Simulation summary

MgZnO2 [R-3m] was studied in HSE06@PBE, where its computed band gap equals 4.46 eV. Measurements on Mg0.5Zn0.5O (alloy) find a band gap of 4.5 eV (film, metastable solid solution).
Within HSE06@PBE, the (010) surface of In3Al2P2As3 [Cm] (4.1 Å film) is found to have a computed band gap of 2.48 eV.
A freestanding sheet of Hf₂S₃Se₃Ti [Cm] (2L) was studied in r2SCAN+D3(BJ), where its computed band gap equals 0.49 eV.
A freestanding sheet of S₂Se₂SnZr [Pm] (layer count 1) was studied in PBE+D3(BJ), where its computed band gap equals 0.00 eV.
Within HSE06@PBE, a (112̄0) slab of C₂SiZr [P6₃mc] (8.2 Å thick film) is found to have a computed band gap of 1.66 eV.
zinc-blende GeC [F-43m] was studied in LAK, where its computed band gap equals 2.37 eV.
cubic Ag2O [Pn-3m] was studied in hybrid DFT (HSE06), where its computed band gap equals 1.23 eV. In the lab, Ag2O (Pn-3m) shows a band gap of 1.46 eV.
BaHf₂O₆Sn [Amm2] was studied in HSE06@PBE, where its computed band gap equals 4.54 eV.
A (100) slab of nickel monosilicide [Pmmn] (13.3 Å thick film) was studied in r2SCAN+rVV10, where its computed band gap equals 0.00 eV. Measurements on bulk NiSi (Pnma) find a band gap of 0 eV (a metal, no gap).
BeMgO₂ [P3m1] was studied in HSE06@PBE, where its computed band gap equals 6.13 eV.
Within vdW-DF-cx, a (010) slab of sodium selenate [Fddd] (12.9 Å thick film) is found to have a computed band gap of 3.25 eV.
Within hybrid DFT (HSE06), ordered Mg₀.₅Zn₀.₅Cl₂ [P2/m] is found to have a computed band gap of 5.90 eV.
Within LDA (VWN), Sn2Ge2S7Se [P3m1] is found to have a computed band gap of 0.00 eV.
Within WC, GaIn₃P₃Sb [R3m] (remark: doubtful: so small a gap may close between the k-points) is found to have a computed band gap of 0.05 eV.
zinc-blende aluminum phosphide [F4̄3m] was studied in PBE0, where its computed band gap equals 3.12 eV. In experiments on it, the band gap is 2.42 eV (298 K).
CsRb [P21/m] was studied in DFT-PBEsol, where its computed band gap equals 0.00 eV.
A slab cut parallel to the (0001) plane of vanadium disilicide (about 8 Å thick, with tantalum in place of the outermost vanadium) was studied in PW91, where its computed band gap equals 0.00 eV.
A (001) slab of γ-tellurium dioxide (17.6 Å thick film) was studied in HSE06@PBE, where its computed band gap equals 4.19 eV. As measured, bulk TeO2 (P41212) has a band gap of 3.58 eV (powder, 295 K, diffuse reflectance).
A (112̄0) slab of Co₂HfSb₂Ti [R3m] (6.3 Å thick film) was studied in hybrid DFT (HSE06), where its computed band gap equals 0.52 eV.
Co₆Ge₆Ti [P6/mmm] was studied in LDA (VWN), where its computed band gap equals 0.00 eV.
A slab cut parallel to the (111) plane of molybdenum (about 13 Å thick, with gold in place of the outermost molybdenum) was studied in PW91, where its computed band gap equals 0.00 eV.
Within r2SCAN+D3(BJ)-ATM, a (010) slab of fergusonite yttrium niobate (5.5 Å thick film) is found to have a computed band gap of 4.58 eV. Experimentally, bulk YNbO4 (C2/c) has an optical gap of 4.3 eV (luminescence excitation spectrum).
A (110) slab of NbRh [P4/mmm] (10.0 Å thick film) was studied in DFT-PBEsol, where its computed band gap equals 0.00 eV. Measurements on bulk NbRh (L1_0, P4/mmm) find a band gap of 0 eV (a metal, no gap).
Within DFT-PBEsol, a (110) slab of pyrite-type ruthenium dioxide (6.8 Å thick film) is found to have a computed band gap of 0.00 eV. Measurements on bulk RuO2 (phase not stated) find a band gap of 0 eV (metallic, no gap).